DFT results

According to r²SCAN+U, Cr1 Ni1 O3 [R3c] has a V/N of 9.4 Å^3/atom.
At the r²SCAN+U level, Fe1 O3 Ti1 [Cc] shows a V/N of 10.5 Å^3/atom. As measured, Fe1 O3 Ti1 (R-3) has a volume of 10.53 Å³/atom (diffraction).
At the DFT (r2SCAN) level, Ca1 Rh1 [Pm-3m] shows a V/N of 19.5 Å^3/atom.
At the DFT (PBE) level, Mn1 Si3 Th1 [I4mm] shows a V/N of 17.1 Å^3/atom.
According to DFT (r2SCAN), Al1 Pt1 Sc1 [P-62m] has a V/N of 17.5 Å^3/atom.
According to r²SCAN+U, Cu3 Fe4 Lu1 O12 [Im-3] has a V/N of 9.9 Å^3/atom. Experimentally, Cu3 Fe4 Lu1 O12 (Im-3) has a volume of 9.74 Å³/atom (300 K, diffraction).
At the r²SCAN+rVV10 level, Cs2NiI6 [P63mc] shows a V/N of 38.8 Å^3/atom.
According to DFT (r2SCAN), O4 Tl3 V1 [P4_1] has a V/N of 19.6 Å^3/atom.
According to r²SCAN+D4, Br2 P2 S6 [C2] has a V/N of 32.5 Å^3/atom.
According to r²SCAN+U+rVV10, Mg1 Mo2 O4 [Fd-3m] has a V/N of 12.0 Å^3/atom.
According to r²SCAN+rVV10, Nb1 Ni1 Se2 [Pmna] has a V/N of 19.4 Å^3/atom.
According to hybrid DFT (HSE06), Rb2TlLuF6 [P21] has a V/N of 20.6 Å^3/atom.
According to r²SCAN+U, La2 Mn2 O10 Sr5 [Pm] has a V/N of 16.3 Å^3/atom.
According to r²SCAN+rVV10, Na4 O5 U1 [I4/m] has a V/N of 12.7 Å^3/atom.
At the r²SCAN+rVV10 level, Cs1 Na1 S3 Zr1 [Cmcm] shows a V/N of 28.4 Å^3/atom.
According to r²SCAN+U, F5 Mg1 Mn1 [P-1] has a V/N of 12.4 Å^3/atom.
At the r²SCAN+rVV10 level, Ba3Gd2Th5As10 [P-3m1] shows a V/N of 29.1 Å^3/atom.
At the r²SCAN+rVV10 level, ZrSnSeS2 [Pnma] shows a V/N of 24.8 Å^3/atom.
According to DFT (r2SCAN), CaMnSi [Pnma] has a V/N of 20.3 Å^3/atom. In the lab, CaMnSi (P4/nmm) shows a volume of 20.81 Å³/atom (diffraction).
According to r²SCAN+rVV10, Nb9 Se1 [P4/nmm] (ISPIN = 1) has a V/N of 18.2 Å^3/atom.
According to DFT (r2SCAN), Hf2 N4 U1 Zr1 [P-3m1] has a V/N of 12.5 Å^3/atom.
At the rev-vdW-DF2 level, As2 Ge2 Sn3 Te5 [Cm] shows a V/N of 29.1 Å^3/atom.
According to r²SCAN+U, Cr3 In4 Mn1 O14 [R-3] has a V/N of 10.6 Å^3/atom.
At the DFT (r2SCAN) level, LiTiSi2O6 [C2/c] shows a V/N of 10.6 Å^3/atom.
At the r²SCAN+rVV10 level, Sb1 Se1 Sm1 [P4/nmm] shows a V/N of 26.0 Å^3/atom.
According to DFT (r2SCAN), B1 Ba2 Na1 O4 [C2/c] has a V/N of 15.9 Å^3/atom.
According to DFT (r2SCAN), OsRhBeSi [I4/mmm] has a V/N of 11.7 Å^3/atom.
According to DFT (r2SCAN), Al2 Ca1 Ga2 Sr1 [P-6m2] has a V/N of 25.3 Å^3/atom.
At the r²SCAN+U level, Cr3 Na3 O10 Ti2 [Cm] shows a V/N of 11.6 Å^3/atom.
At the r²SCAN+U level, NiMnCrO4 [Imma] shows a V/N of 10.5 Å^3/atom.
At the r²SCAN+rVV10 level, Cu1 O8 Re2 [C2/m] shows a V/N of 14.6 Å^3/atom.
At the DFT (r2SCAN) level, Br1 Cl1 Cs2 [R-3m] shows a V/N of 45.9 Å^3/atom.